Computed values

As₂Te₂Se (space group P2₁/m, no. 11) by DFT (r2SCAN) -> ρ 5.584 g/cc, average nearest-neighbor distance ⟨d_NN⟩ 2.661 Å, a 5.843 Å, unit-cell parameter b 3.870 Å, mean distance between the As site and its first-shell neighbors 3.003 Å
PdCuGa₂ (space group P4/mmm, no. 123) by DFT (r2SCAN) -> ρ 9.199 g/cc, average nearest-neighbor distance ⟨d_NN⟩ 2.642 Å, a 4.078 Å, unit-cell parameter c 3.359 Å, mean bond length between the Ga site and its 12 nearest neighbours 2.722 Å
K₂SrSnTe₄ (space group I4̄2m, no. 121) by hybrid DFT (HSE06) -> ρ 4.408 g/cc, average nearest-neighbor distance ⟨d_NN⟩ 3.031 Å, a 8.618 Å, unit-cell parameter c 8.064 Å, mean bond length between the K site and its 14 nearest neighbours 3.953 Å
rutile tantalum dioxide (space group P4₂/mnm, no. 136) by DFT (r2SCAN) -> ρ 10.07 g/cc, average nearest-neighbor distance ⟨d_NN⟩ 2.003 Å, a 4.961 Å, unit-cell parameter c 2.855 Å, mean bond length between the Ta site and its 6 nearest neighbours 2.050 Å [measured: density 10 g/cm³ (tetragonal, 298 K), a = 4.709, c = 3.065 Å (tetragonal)]
lanthanum yttrium oxide (space group P3m1, no. 156), periodic 3/3 multilayer by DFT (r2SCAN) -> ρ 6.112 g/cc, average nearest-neighbor distance ⟨d_NN⟩ 2.348 Å, a 3.804 Å, unit-cell parameter c 17.94 Å, average distance d_avg from La to the 7 nearest atoms 2.503 Å, average distance d_avg from Y to the 7 nearest atoms 2.410 Å
KCuO (space group Cmcm) by DFT (r2SCAN) -> ρ 3.090 g/cc, average nearest-neighbor distance ⟨d_NN⟩ 2.108 Å, a 5.218 Å, unit-cell parameter b 10.01 Å, unit-cell parameter c 4.881 Å, mean bond length between the O site and its 2 nearest neighbours 1.818 Å [measured: KCuO (KAgO type, I-4m2): density 3.27 g/cm³ (directly measured density)]
Ag₂Al (space group C2/c, no. 15) by DFT-PBEsol -> ρ 8.351 g/cc, average nearest-neighbor distance ⟨d_NN⟩ 2.767 Å, a 8.390 Å, unit-cell parameter b 4.983 Å, unit-cell parameter c 5.466 Å, lattice parameter β (conventional cell) 122.4 degrees [measured: Ag2Al (Mg type (hP2), P63/mmc): density 8.12 g/cm³]
Fr₆H₂Br₃Cl (space group Cm, no. 8) by DFT (r2SCAN) -> ρ 4.942 g/cc, average nearest-neighbor distance ⟨d_NN⟩ 3.494 Å, a 26.37 Å, unit-cell parameter b 5.016 Å, unit-cell parameter c 8.691 Å, lattice parameter β (conventional cell) 109.2 degrees
ruthenium monosilicide (space group P4/nmm, no. 129) by DFT (r2SCAN) -> ρ 8.131 g/cc, average nearest-neighbor distance ⟨d_NN⟩ 2.399 Å, a 3.087 Å, unit-cell parameter c 5.536 Å, mean bond length between the Ru site and its 6 nearest neighbours 2.512 Å [measured: RuSi (cubic): density 8.246 g/cm³]
TaNi₆Al (space group P4/mmm, no. 123) by DFT (r2SCAN) -> ρ 10.15 g/cc, average nearest-neighbor distance ⟨d_NN⟩ 2.514 Å, a 3.594 Å, unit-cell parameter c 7.097 Å, mean bond length between the Al site and its 12 nearest neighbours 2.517 Å
methane (space group I4̄3m, no. 217) by HSE06+D3 (remark: doubtful: the pseudopotential, basis or grid may have caused an error) -> ρ 0.567 g/cc
MgCdZn2Te4 (space group R3m) by DFT (r2SCAN) -> ρ 5.131 g/cc, average nearest-neighbor distance ⟨d_NN⟩ 2.706 Å, a 4.451 Å, unit-cell parameter c 44.02 Å, mean bond length between the Te site and its 4 nearest neighbours 2.736 Å
wurtzite gallium(III) phosphide by DFT (r2SCAN) -> ρ 4.128 g/cc, average nearest-neighbor distance ⟨d_NN⟩ 2.358 Å, a 3.842 Å, unit-cell parameter c 6.337 Å, min. NN distance for Ga 2.358 Å [measured: GaP (P63mc): a = 3.839, c = 6.34 Å (nanostructure, powder X-ray diffraction); GaP (cubic -43m, F-43m): density 4130 kg/m³]
BaAg₂Te₂ (space group I4/mmm, no. 139) by DFT (r2SCAN) -> ρ 6.856 g/cc, average nearest-neighbor distance ⟨d_NN⟩ 3.053 Å, a 4.416 Å, unit-cell parameter c 15.11 Å, mean bond length between the Te site and its 4 nearest neighbours 2.904 Å
AlAgCu₂ (space group P4mm, no. 99) by DFT-PBEsol -> ρ 8.075 g/cc, average nearest-neighbor distance ⟨d_NN⟩ 2.537 Å, a 2.982 Å, unit-cell parameter c 6.059 Å, mean bond length between the Al site and its 12 nearest neighbours 2.717 Å
BaLaGa₄ (space group P6/mmm, no. 191) by DFT (r2SCAN) -> ρ 5.845 g/cc, average nearest-neighbor distance ⟨d_NN⟩ 2.838 Å, a 4.360 Å, unit-cell parameter c 9.580 Å, mean bond length between the Ga site and its 7 nearest neighbours 3.021 Å